Computed values

We ran RPBE on SrCuOS in Pm, monoclinic (uniaxial ε_[100] = -3%, ε⊥ = 0) and found that its density of states within about 0.2 eV of the Fermi level is 0.362 states/eV per atom.

We ran PET-MAD-S 1.6 (machine-learned potential) on ordered BaHf₀.₅Zr₀.₅Te₃ in P3̄m1, trigonal and found that its elastic constant C11 is 55.71 GPa, its elastic constant C12 is 31.80 GPa, its elastic constant C13 is 16.97 GPa, its elastic constant C33 is 59.41 GPa and its elastic constant C44 is -17.42 GPa.

We ran AM05 on demicheleite-(I) (BiSI) in Pnma (-4.5% uniaxial strain along [100]) and found that its calculated smallest direct gap is 1.681 eV. When unstrained BiSI (Pnma) is measured, the smallest direct gap is 1.63 eV (room-temperature photoluminescence peak).

We ran DFT (PBE) on Mo₄GaTe₈ in F4̄3m, cubic ((001) biaxial strain, ε∥ = +2%, ε⊥ = 0) and found that its net moment is 0.07 μB/atom.

When ordered SnSSe₀.₂₅Te₀.₇₅ in Pm, monoclinic is calculated with r2SCAN+D3(BJ), the mean distance from the Sn site to its 6 nearest neighbours is 2.997 Å.

When a sheet of GeNBr is calculated with DFT (PBEsol), the electron affinity is 5.06 eV.

When W₂MoS₅Se in Cm, monoclinic (uniaxial strain ε = +1% along [010]) is calculated with PBE+D3(BJ), the calculated smallest direct gap is 1.375 eV.

When WC-type vanadium nitride is calculated with GFN1-xTB (tight binding), the volume is 7.8 Å³/atom. When VN (Fm-3m) is measured, the volume is 8.79 Å³/atom (diffraction).

We ran AM05 on La₂YScO₆ in P3m1, trigonal and found that its energy of formation is -3.33 eV/atom.

We ran r2SCAN meta-GGA on Cs₂ScAgCl₆ in P4/mmm, tetragonal (P4/mmm configuration, 33% heteroatomic pairs) and found that its calculated band gap is 0.00 eV.

We ran Stillinger-Weber (force field) on Zn₃S₂Se in Cc, monoclinic (uniaxial strain ε = -0.8% along [100]) and found that its energy relative to the unstrained cell is 0.414 meV/atom and its uniaxial stress, positive in tension is -0.800 GPa.

We ran PW91 on FeCoB₂ in I4̄m2, tetragonal (uniaxial strain ε = +2% along [100]) and found that its density of states within about 0.2 eV of the Fermi level is 0.558 states/eV per atom, its spin polarisation near the Fermi level is -44.47 % and its largest spin moment on one atom is 1.549 μB.

We ran PET-OMat-S (machine-learned potential) on a sheet of Sc₂SeTe₂ (remark: without LO-TO splitting) and found that its top optical phonon is 252 cm-1.

We ran PET-MAD-S 1.6 (machine-learned potential) on Ta₂O₅ (tantalum pentoxide) in C2/m, monoclinic and found that its volume is 17.3 Å³/atom. When Ta2O5 (Pmmm) is measured, the volume is 12.73 Å³/atom (diffraction).

We ran PET-OMAD-S+D3(BJ) (machine-learned potential) on YSc₂N₃ in P3̄m1, trigonal (uniaxial strain ε = +1.6% along [11̄00]) and found that its lowest optical phonon at the zone centre (negative if imaginary) is 154.6 cm⁻¹.

When WMo₅N₆ in C2/m, monoclinic is calculated with DFT (PBE), the lattice constant a is 12.45 Å, the lattice constant b is 2.863 Å, the lattice constant c is 7.553 Å, the density is 10.24 g/cm³, the mean distance to the nearest neighbour is 2.172 Å and the β of the conventional cell is 115.7 °.

We ran rev-vdW-DF2 on MgSnS₂ in P6̄m2, hexagonal and found that its energy of formation is -0.81 eV/atom.

We ran DFT (PBEsol) on GeHfO₄ in F4̄3m, cubic and found that its static permittivity is 4.0.

When TiNb₅N₆ in R32, rhombohedral is calculated with DFT-LDA, the energy of formation is -1.66 eV/atom.

When Ti₄Al₂CN in P3̄m1, trigonal ((101̄0) biaxial strain, ε∥ = -3.6%, ε⊥ = 0) is calculated with revPBE, the density of states within about 0.2 eV of the Fermi level is 0.425 states/eV per atom.

When SrTiO3 in P4mm (on the lattice of BaTiO3) is calculated with DFT (PBE), the lowest optical phonon at the zone centre (negative if imaginary) is -106.7 cm⁻¹.

We ran PBE+U on Gd₂SnGe₆ in C2/m, monoclinic and found that its energy of formation is -0.28 eV/atom.

When KI in Fm-3m (-1% uniaxial strain along [110]) is calculated with DFT (PBEsol), the lowest optical phonon at the zone centre (negative if imaginary) is 98.58 cm⁻¹, the mean electronic relative permittivity is 2.954 and the long-wavelength refractive index (mean over directions) is 1.719. Experimentally, unstrained KI (Fm-3m) has an electronic permittivity of 2.62 and a refractive index of 1.673 (average index).

When tetragonal calcium disilicide is calculated with DFT-LDA, the density of states within about 0.2 eV of the Fermi level is 0.253 states/eV per atom and the energy relative to the R-3m (form 1) structure is -12.14 meV/atom.

We ran PBE+SOC on a sheet of SnSb₂Te₄ (under an in-plane biaxial strain of +0.8%) and found that its electron affinity is 4.56 eV.

When NaV3NbO9 in Pmn21 is calculated with r2SCAN meta-GGA, the net moment is 0.21 μB/atom.

When ordered AlAs₀.₆Sb₀.₄ in Imm2, orthorhombic is calculated with SevenNet-0 (machine-learned potential), the lowest optical phonon at the zone centre (negative if imaginary) is 55.45 cm⁻¹.

When Ti₃Cr₂Al₂C₃ in R3̄m, rhombohedral is calculated with DFT (PBE), the largest spin moment on one atom is 0.030 μB.

When Ag₂In in P6₃/mmc, hexagonal is calculated with DFT (PBEsol), the volume is 18.4 Å³/atom.

When Sn₃PtS₆Se₂ in Cm, monoclinic (at a pressure of 2 GPa) is calculated with r2SCAN+D3(BJ), the lattice constant a is 23.17 Å, the lattice constant b is 3.651 Å, the lattice constant c is 6.311 Å, the density is 5.818 g/cm³, the mean distance to the nearest neighbour is 2.507 Å and the shortest distance from Sn to its first shell of neighbours is 2.538 Å.

We ran DFT (PBEsol) on ZrSi₂O₆ in C2, monoclinic (uniaxial strain ε = +1.2% along [010]) and found that its longest distance from Zr to its first shell of neighbours is 1.950 Å and its mean transverse strain is 0.043 %.

When LaCuOTe (lanthanum copper oxytelluride) in P4/nmm, tetragonal (+4.5% shear, axes [110] and [001]) is calculated with PET-OMAD-S (machine-learned potential), the energy relative to the unstrained cell is -1.874 meV/atom and the shear stress is 0.133 GPa.